Simulation summary

At the r²SCAN level, CdPb<sub>3</sub>S<sub>4</sub> (Pmmm) shows a theoretical energy gap of 0.33 eV. According to LDA, WN<sub>2</sub> (Fd-3m) (+3.6% equibiaxial strain in (001), other strain components zero) has a theoretical smallest direct gap of 0.539 eV. According to PBEsol, Hf<sub>4</sub>AsC<sub>2</sub>S (P-6m2) has a stiffness matrix element C33 of 336.7 GPa, a stiffness matrix element C44 of 162.7 GPa, a Hill-averaged Poisson ratio of 0.228, a speed of sound (longitudinal, polycrystalline) of 5.458 km s⁻¹, a polycrystalline shear wave velocity of 3.240 km s⁻¹ and a Debye characteristic temperature from elastic data of 433.6 K. At the PBEsol level, SiC (Imm2) (under 4 GPa pressure) shows an atomic volume of 11.0 Å^3/atom. In the lab, SiC (R3m) at ambient pressure shows a volume of 10.35 Å³/atom (diffraction). At the TASK level, Mg<sub>2</sub>SrAsSb (P3m1) shows a theoretical energy gap of 2.12 eV. At the PBEsol level, InLa<sub>2</sub>CaS (P4/mmm) shows a density of states within about 0.4 eV of the Fermi energy of 0.723 states/eV per atom and a Γ-point frequency of the computational cell's topmost phonon branch of 402.0 cm-1. According to HSE06, PtNb<sub>2</sub> (I4/mcm) ((001)-plane biaxial strain: +0.8%) (remark: without LO-TO splitting) has an ω<sub>max</sub>(Γ) of 276 cm-1. At the PBEsol level, TaTiCN (R-3m) shows a density of states within about 0.2 eV of the Fermi energy of 0.335 states/eV per atom, a shear modulus (VRH average) of 199.9 GPa, an E<sub>VRH</sub> of 491.7 GPa, a stiffness matrix element C11 of 571.1 GPa, a stiffness matrix element C12 of 164.1 GPa and a stiffness matrix element C13 of 183.8 GPa. At the HSE06 level, Al<sub>3</sub>Ru<sub>2</sub> (I4/mmm) (remark: without LO-TO splitting) shows an ω<sub>max</sub>(Γ) of 421 cm-1. According to PET-MAD-S 1.6 (machine-learned potential), BaTiN2 (I-42d) has a stiffness matrix element C44 of 24.24 GPa, a Hill-averaged Poisson ratio of 0.376, a speed of sound (longitudinal, polycrystalline) of 5.134 km s⁻¹, a polycrystalline shear wave velocity of 2.292 km s⁻¹ and a Debye characteristic temperature from elastic data of 299.6 K. At the MACE-MPA-0 (machine-learned potential) level, Sn6SiGe5 (Cm) shows a heat of formation of 0.06 eV atom⁻¹. According to M06-HF, epsilon-InSe (uniaxial strain ε = -2% along [0001]) has a theoretical energy gap of 5.72 eV. In experiments on unstrained InSe (P-6m2), the band gap is 1.31 eV (4 K, near-band-edge photoluminescence peak).